Calculated properties

C14H6Ag2N2O10U [P-1] by r2SCAN+rVV10 -> hole mass (at 2° from [1−10]) 8.0 m_e
C22H26O6S [Amm2] by r2SCAN+rVV10 -> hole mass (along c) 1.6 m_e
orthorhombic SnSe [Pnma] by r2SCAN+rVV10 -> hole mass (along c) 0.24 m_e, hole mass (along b) 0.30 m_e, hole mass (along a) 0.93 m_e [expt.: hole mass = 0.16 m_e (orthorhombic Pnma layered, single crystal, along c, 20 K, ARPES), hole mass = 0.15 m_e (orthorhombic, density-of-states)]
cesium lithium cadmium oxide CsLiCdO2 [C2/m] by r²SCAN -> hole mass (along c) 1.9 m_e, hole mass (along b) 2.3 m_e, hole mass (normal to the bc plane) 9.0 m_e
sodium neptunium titanium oxide NaNpTiO6 [P-31c] by r²SCAN -> hole mass (in the ab plane) 2.4 m_e, hole mass (along c) 7.2 m_e
MoP5O15 [P21/m] by r2SCAN+U+rVV10 -> hole mass (at 11° from c) 6.1 m_e, hole mass (at 11° from the normal to the bc plane) 12 m_e
KCuMoCl6 [C2/c] by r2SCAN+U+rVV10 -> hole mass (at 3° from a) 9.7 m_e, hole mass (at 3° from the normal to the ab plane) 26 m_e
Rb2FeP2O6 [C2/m] by r2SCAN+U -> hole mass (along b) 4.0 m_e
alpha-AgGaO2 by r²SCAN -> hole mass (in the ab plane) 0.93 m_e, hole mass (along c) 1.1 m_e
PbAl2S4 [Cccm] by r²SCAN -> hole mass (along c) 0.61 m_e, hole mass (along b) 1.7 m_e, hole mass (along a) 2.4 m_e
K2Al2O3F2 [C2/m] by r²SCAN -> hole mass (along a) 1.2 m_e, hole mass (along b) 4.6 m_e
Na2BaMnCl8 [P2/m] by r2SCAN+U+rVV10 -> hole mass (along [101]) 0.95 m_e, hole mass (at 10° from [10−1]) 28 m_e, hole mass (along b) 41 m_e
SrSbS3 [C2/m] by r2SCAN+rVV10 -> hole mass (along b) 0.075 m_e, hole mass (at 2° from a) 0.69 m_e, hole mass (at 2° from the normal to the ab plane) 3.1 m_e
C32H28Cl2CuN4 [P-1] by r2SCAN+rVV10 -> hole mass (at 7° from [110]) 38 m_e
lead titanium oxide Pb3TiO5 [P21] by r²SCAN -> hole mass (at 6° from the normal to the ab plane) 1.4 m_e, hole mass (at 6° from a) 1.7 m_e, hole mass (along b) 2.2 m_e
magnesium chromium fluoride MgCrF5 [P212121] by r2SCAN+U -> hole mass (along b) 18 m_e, hole mass (along c) 31 m_e, hole mass (along a) 32 m_e